Computed values

Q: What does rVV10 give for Xe in Fm-3m (at 4.5 GPa)?
A: The atomic volume is 41 Å3/atom.

Task: estimate the PET-OMAD-S (machine-learned potential) result for orthorhombic Ga2CdZnBa in Imm2.
Answer: incompressibility 48 GPa

Q: What does SCAN give for KHSO3 in P-1 (remark: doubtful: it includes the strain energy of another functional's geometry)?
A: The ΔEf is -1.6 eV/atom.

Task: estimate the r²SCAN result for B2 IrTi (under 12 GPa pressure) (remark: doubtful: two programs disagree under PBEsol).
Answer: refractive index at 589 nm 3.440 and extinction coefficient at 193 nm 2.900

Q: What does MACE-MPA-0 (machine-learned potential) give for tetragonal CuNpSbO in P4/nmm?
A: The incompressibility is 83 GPa.

Q: What does PBEsol+DMFT give for tetragonal MnMgBaO4 in I4mm?
A: The maximum long-time d-shell magnetic moment in the paramagnetic phase is 2.924 μ_B and the maximum short-time (τ = 0) d-shell moment is 3.132 μ_B.

Task: estimate the PET-OMAD-S (machine-learned potential) result for Ba2TlVO6 in R-3 (on the lattice of Ba2TlNbO6).
Answer: incompressibility 90 GPa

Q: What does SevenNet-0 (machine-learned potential) give for tetragonal CoZn2Nb in P4/mmm?
A: The ΔEf is 0.0 eV/atom.

Task: estimate the r²SCAN result for Ba4Hf3O10 in I4/mmm (-2% uniaxial strain along [001]).
Answer: atomic volume 15 Å3/atom

Q: What does HSE06+BSE give for tetragonal Zn2PbSrCl8 in I-4?
A: The median photon energy of the optical transitions is 7.704 eV.

Q: What does PET-OMAD-S (machine-learned potential) give for InBN2 in R3m?
A: The atomic volume is 10 Å3/atom.

Q: What does r²SCAN give for Y3RhAgPdGa3 in P-6 (-1.5% uniaxial strain along [11-20])?
A: The mean strain normal to the load axis is 0.627 %.

Q: What does PET-OMAD-S (machine-learned potential) give for monoclinic AlGaY2N4 in C2/m ([010] axis strained uniaxially by +1%)?
A: The energy difference ΔE with respect to the unstrained lattice is 0.461 meV/atom and the applied uniaxial stress (σ > 0 for tension) is 1.299 GPa.

Q: What does HSE06 give for rhombohedral VCr2CdO6 in R3 (+3% uniaxial deformation along [11-20], cell otherwise fixed)?
A: The computed bandgap energy is 2.4 eV.

Task: estimate the PET-MAD-S 1.6 (machine-learned potential) result for cubic SnSr3Se in Pm-3m.
Answer: atomic volume 39 Å3/atom

Task: estimate the r²SCAN-L result for WMoAuAl5 in Pmm2.
Answer: ΔEf -0.3 eV/atom

Task: estimate the r²SCAN result for orthorhombic Mo3Nb2Ti in Cmmm (+1.5% (010) biaxial strain).
Answer: unit-cell parameter a 4.589 Å, unit-cell edge length b 13.30 Å, cell parameter along the c axis 3.248 Å, density ρ 8.736 g cm⁻³, avg. NN distance rNN 2.738 Å and minimum first-shell distance around Mo 2.730 Å

Q: What does r²SCAN give for orthorhombic SrBaGe4O6 in Amm2?
A: The electron effective mass m* is 0.34 m₀.

Task: estimate the rev-vdW-DF2 result for orthorhombic hafnium triselenide in Cmcm (under 1 GPa pressure).
Answer: atomic volume 23 Å3/atom

Q: What does r²SCAN+D3(BJ) give for C8H16N2O8S2 in P-1?
A: The atomic volume is 9 Å3/atom.
In experiments on C8H16N2O8S2 (P-1), the volume is 9.32 Å³/atom (295 K, diffraction).

Task: estimate the WC result for tetragonal InCuCo in I4mm.
Answer: θD from elastic constants 312.8 K

Task: estimate the PBEsol result for tetragonal InMn2Ta in P4/mmm (alternating spin-up and spin-down (110) planes).
Answer: density ρ 11.45 g cm⁻³ and avg. NN distance rNN 2.634 Å

Task: estimate the TASK result for cubic magnesium hexafluorotitanate in Fm-3m (remark: doubtful).
Answer: electron effective mass m* 7.69 m₀

Task: estimate the BEEF-vdW result for Lu6P2SbAs3 in Cm.
Answer: DOS within ~0.4 eV of EF 0.142 states/eV per atom

Task: estimate the HSE06 result for tetragonal GaRu2Sc3 in P4/mmm (+1% (001) biaxial strain).
Answer: DOS within ~0.2 eV of EF 0.353 states/eV per atom, energy difference ΔE with respect to the unstrained lattice 2.763 meV/atom and average in-plane stress (σxx + σyy)/2 (tensile > 0) 2.380 GPa

Task: estimate the r²SCAN result for orthorhombic silver dicyanamide in Cmcm (+2% uniaxial deformation along [001], cell otherwise fixed) (remark: doubtful).
Answer: hole conductivity effective mass (directional harmonic mean) 1.174 m₀

Q: What does r²SCAN+D3(BJ) give for tetragonal Pt4YCa3 in I4/mmm (+1.5% uniaxial deformation along [001], cell otherwise fixed)?
A: The DOS within ~0.2 eV of EF is 0.300 states/eV per atom, the energy difference ΔE with respect to the unstrained lattice is 1.999 meV/atom and the applied uniaxial stress (σ > 0 for tension) is 2.036 GPa.

Q: What does r²SCAN give for β-diniobium carbide (+3.38% [11-20]/[1-100] shear strain)?
A: The computed bandgap energy is 0.0 eV.
Experiment gives unstrained NbC0.5 (alloy, orthorhombic) a band gap of 0 eV (a metal, no gap).

Q: What does PBEsol give for Cs2YBiS4 in P2/m?
A: The electron effective mass m* is 0.37 m₀.

Q: What does PBEsol give for L21 Co2MnGe?
A: The DOS within ~0.2 eV of EF is 0.316 states/eV per atom, the mean magnitude of the group velocity on the Fermi surface is 5.079 10⁵ m/s, the spin polarisation of the electronic states near the Fermi level is 96.99 % and the largest local magnetic moment (spin contribution) is 2.993 μ_B.
As measured, it has an ordered moment of 3.6 μB (L21, for Mn).

Q: What does rVV10 give for C3H5NTe2 in P-1?
A: The atomic volume is 15 Å3/atom.

Task: estimate the r²SCAN result for monoclinic C3H6N6O5 in P21/c (under 3 GPa pressure).
Answer: hole conductivity effective mass (directional harmonic mean) 6.050 m₀